## tetragonal Zn₄NiRh₃ in P4/mmm, #123, zinc-site gallium (14-fold site), 12.5% Ga doping
DFT-r2SCAN results
a-axis length: 2.969 Å
unit-cell edge length c: 11.71 Å
average nearest-neighbor distance at the 14-coordinate dopant site: 2.703 Å
relative change in volume per atom: 0.255 %

## Y3Sc2AlN6 in Cm, P substituting for N (next to 2 Al and 4 Y), 8.33% P
DFT-r2SCAN results
a-axis length: 15.12 Å
b lattice parameter: 3.314 Å
unit-cell edge length c: 6.612 Å
average nearest-neighbor distance at the 6-coordinate dopant site: 2.595 Å
relative change in volume per atom: 6.352 %

## CsHg in P-1, Zn substituting for Hg (9-fold site), 1 in 16
DFT-r2SCAN results
a-axis length: 7.278 Å
b lattice parameter: 7.600 Å
unit-cell edge length c: 7.675 Å
average nearest-neighbor distance at the 2-coordinate dopant site: 2.751 Å
relative change in volume per atom: -0.398 %

## cubic strontium disilicide in P4₃32, #212
DFT-r2SCAN results
a-axis length: 6.544 Å
experiment: a = 6.535 Å (polycrystal, 295 K, powder XRD with NIST Si standard)

## In2GaPAs2 in Pm
DFT-r2SCAN results
a-axis length: 7.213 Å
b lattice parameter: 4.168 Å
unit-cell edge length c: 10.24 Å

## Nb4InGaB2 in P-6m2, Hg substituting for Ga, 1 in 4
DFT-r2SCAN results
a-axis length: 3.228 Å
unit-cell edge length c: 14.20 Å
average nearest-neighbor distance at the 6-coordinate dopant site: 2.906 Å
relative change in volume per atom: 1.138 %

## orthorhombic SnCo₂La₅ in Fmmm, #69, cobalt-site ruthenium, substituted fraction x = 1/8
DFT-PBEsol results
a-axis length: 11.04 Å
b lattice parameter: 11.09 Å
unit-cell edge length c: 13.80 Å
average nearest-neighbor distance at the 9-coordinate dopant site: 2.989 Å
relative change in volume per atom: 0.569 %

## monoclinic Ca₄O₃F₂ in C2/m, #12
DFT-HSE06 results
a-axis length: 11.40 Å
b lattice parameter: 3.375 Å
unit-cell edge length c: 8.607 Å

## tetragonal V₂MgO₄ in I4₁/amd, #141, magnesium-site gold, substituted fraction x = 1/4
DFT-r2SCAN results
remark: not the ground state
a-axis length: 5.962 Å
unit-cell edge length c: 8.534 Å
average nearest-neighbor distance at the 4-coordinate dopant site: 2.198 Å
relative change in volume per atom: 2.688 %

## RbCuO in I4/mmm, Cd substituting for Cu, 1 in 12
DFT-r2SCAN results
a-axis length: 9.593 Å
unit-cell edge length c: 5.810 Å
average nearest-neighbor distance at the 2-coordinate dopant site: 2.178 Å
relative change in volume per atom: 2.246 %

## In3GaTe4 in Cmmm
DFT-r2SCAN results
a-axis length: 8.690 Å
b lattice parameter: 12.27 Å
unit-cell edge length c: 4.372 Å

## orthorhombic Ag₂SiS₃ in Cmc2₁, #36
DFT-HSE06 results
a-axis length: 11.76 Å
b lattice parameter: 7.035 Å
unit-cell edge length c: 6.288 Å
ρ_calc: 4.341 g/cm3
mean nearest-neighbour distance: 2.250 Å
shortest interatomic distance: 2.081 Å
experiment: Ag2SiS3 (monoclinic, P21/c): density = 4.3988 g/cm³ (calculated from X-ray cell)